DFT results

Task: estimate the HSE12 result for BaLiSi (P6_3/mmc, no. 194) (lattice fixed to that of BaZnSi).
Answer: density of states within about 0.2 eV of the Fermi level 0.473 states/eV per atom

Q: What does LAK give for Ti2SnS3Se3 (P3m1, no. 156) (remark: doubtful: it includes the strain energy of another functional's geometry)?
A: The energy of formation is -1.01 eV/atom.

Q: What does rev-vdW-DF2 give for ZnTeSe2 (C2/m)?
A: The density of states within about 0.2 eV of the Fermi level is 0.158 states/eV per atom, the mean Fermi velocity is 4.039 10⁵ m/s, the shear modulus (Hill average) is 24.60 GPa, the Young's modulus (Hill average) is 62.72 GPa and the Poisson's ratio (Hill average) is 0.275.

Q: What does mTASK give for tetragonal bismuth oxybromide (P4/nmm, no. 129) (biaxial ε_∥ = -4.5%, (001) plane)?
A: The mean electron mass is 0.39 m_e.

Q: What does BEEF-vdW give for Na2CdPbO4 (P2/m, no. 10)?
A: The energy of formation is -1.32 eV/atom.

Task: estimate the EV93 result for KBrF6 (potassium hexafluorobromate) (R-3m, no. 166).
Answer: calculated smallest direct gap 3.894 eV

Task: estimate the GGA-PBEsol result for SrZnSSe (R3m).
Answer: hole mass (harmonic mean over directions) 0.381 m_e

Q: What does GGA-PBEsol give for LiYPo2 (R-3m, no. 166)?
A: The mean electron mass is 0.35 m_e.

Q: What does r²SCAN give for MgCd2Te3 (Cc, no. 9) (ε_[010] = +1%, uniaxial)?
A: The hole mass (harmonic mean over directions) is 0.316 m_e, the energy relative to the unstrained cell is 0.380 meV/atom and the uniaxial stress, positive in tension is 0.386 GPa.

Task: estimate the HSE result for Hf5Ru3 (P4/mmm, no. 123).
Answer: bulk modulus 173 GPa

Q: What does rVV10 give for C10H8BrP3O2 (P2_1/m, no. 11)?
A: The volume is 13.5 Å³/atom.

Task: estimate the GFN1-xTB (tight binding) result for Ti5C2N3 (Immm, no. 71) (biaxial ε_∥ = +3%, (001) plane).
Answer: volume 9.8 Å³/atom

Task: estimate the PET-OMat-S (machine-learned potential) result for Sr2CoPd3Al4 (P-4m2, no. 115).
Answer: energy of formation -0.60 eV/atom

Q: What does r²SCAN give for CaRhCoP2 (I-4m2) (at 16 GPa)?
A: The density of states within about 0.2 eV of the Fermi level is 0.425 states/eV per atom, the spin polarisation near the Fermi level is 19.96 % and the largest spin moment on one atom is 0.760 μB.

Task: estimate the LDA result for Ga2TeS (P4/mmm, no. 123) (under 2 GPa).
Answer: volume 20.3 Å³/atom

Q: What does GGA-PBEsol give for Fe5B2Si (I4/mcm, no. 140) (under 12 GPa)?
A: The net moment is 0.90 μB/atom.
As measured, Fe5B2Si (tetragonal Cr5B3-type, I4/mcm) at ambient pressure has a saturation moment per atom of 1.169 μB (powder, 10 K, M(H) magnetisation).